Computed values

Task: estimate the PBEsol result for a (10-11)-oriented film of VB2 (about 8 Å thick, with Ti for the outermost V).
Answer: calculated bandgap 0.00 eV

Task: estimate the r2SCAN result for a (010) slab of Ir2CaB2 (Fddd) (9.2 Å film).
Answer: calculated bandgap 0.00 eV

Q: What does PBEsol give for a (100) slab of AlGaHf (P4/nmm) (7.7 Å film)?
A: The calculated bandgap is 0.00 eV.

Q: What does r2SCAN give for Mg5SrTe5Se (Cm)?
A: The calculated bandgap is 1.46 eV.

Q: What does PBEsol give for a (110) slab of CuAg4 (I4/m) (13.4 Å film)?
A: The calculated bandgap is 0.00 eV.

Task: estimate the r2SCAN result for Mn2YB2 (I4/mmm).
Answer: calculated bandgap 0.00 eV

Task: estimate the HISS result for a (110) slab of InLaOSe2 (Aem2) (5.3 Å film).
Answer: calculated bandgap 3.23 eV

Q: What does HSE06 give for Bi4Rh2Mg (R-3m)?
A: The calculated bandgap is 0.00 eV.

Task: estimate the MVS result for Sc2Ag2C (R-3m).
Answer: calculated bandgap 0.00 eV

Q: What does SCAN give for a (010) slab of BiGaO4 (Cmmm) (10.1 Å film)?
A: The calculated bandgap is 0.44 eV.

Task: estimate the HSE06 result for InRh2Nb2 (I4/mmm) (remark: doubtful: it relaxed to a cell whose proportions differ from the given one's by over 8%).
Answer: calculated bandgap 0.00 eV

Task: estimate the BEEF-vdW result for a (11-20) slab of Zn2Au4YMg (R-3m) (9.0 Å film).
Answer: calculated bandgap 0.00 eV

Task: estimate the r2SCAN result for a (10-10) slab of PtCo2Fe3 (P-3m1) (14.0 Å film).
Answer: calculated bandgap 0.00 eV

Q: What does PBEsol give for a (001) slab of BiRuPb2O6 (P21/c) (8.3 Å film) (remark: not the ground state)?
A: The calculated bandgap is 0.00 eV.

Q: What does HSE06 give for MoYN3 (Pmc21)?
A: The calculated bandgap is 1.97 eV.

Q: What does HSE06 give for a (101) slab of Al5Y4La (P4/mmm) (10.6 Å film)?
A: The calculated bandgap is 0.00 eV.

Task: estimate the HSE06 result for a (111) slab of Hf3Si (Pm-3m) (9.7 Å film).
Answer: calculated bandgap 0.00 eV

Q: What does r2SCAN give for RuTiSr2O6 (Fm-3m)?
A: The calculated bandgap is 0.00 eV.

Task: estimate the r2SCAN result for a (100) slab of Al3GaInP5 (Imm2) (3.9 Å film).
Answer: calculated bandgap 2.19 eV

Task: estimate the HISS result for a (110) slab of alpha-PbO2-type TiO2 (7.0 Å film).
Answer: calculated bandgap 5.33 eV
Measurements on TiO2 (Pbcn) find a band gap of 3.18 eV (powder, nanostructure, valence-loss EELS and UV-VIS diffuse reflectance).

Task: estimate the PBEsol result for a (10-10)-oriented film of Rh2Cr (about 12 Å thick, with Pt for the outermost Rh).
Answer: calculated bandgap 0.00 eV

Task: estimate the r2SCAN result for a (100) film of SrZn2As2 (about 8 Å thick (on the ordered crystal's own axes), with Sb for the outermost As).
Answer: calculated bandgap 0.00 eV

Task: estimate the PBEsol+D3 result for a (010) slab of SiC (Amm2) (9.4 Å film).
Answer: calculated bandgap 0.00 eV
Experiment gives bulk SiC (2H, P63mc) a band gap of 3.3 eV (298 K, indirect, approximate).

Q: What does HSE12 give for a (11-20) slab of LiNbO3-type ReLiO3 (5.1 Å film) (remark: doubtful)?
A: The calculated bandgap is 0.28 eV.